formula & symmetry & case & lab value & functional & result \\
\hline
MgZn$_{3}$O$_{4}$ & #9 & Ga$_\text{Zn}$ defect (site 3 of 3), 1 in every 12 substituted & Mg0.25Zn0.75O (alloy, wurtzite, P63mc): band gap = 3.8 eV (film, 300 K, optical absorption) & r2SCAN & computed largest spacing between adjacent energy levels near the Fermi level 1.704 eV; computed E$_{gap}$ (HOMO-LUMO) 0.000 eV \\
monoclinic zirconia & - & substitutional vanadium impurity at the Zr site, 1 in every 8 substituted & - & r2SCAN & total magnetic moment per cell 1 Bohr magnetons \\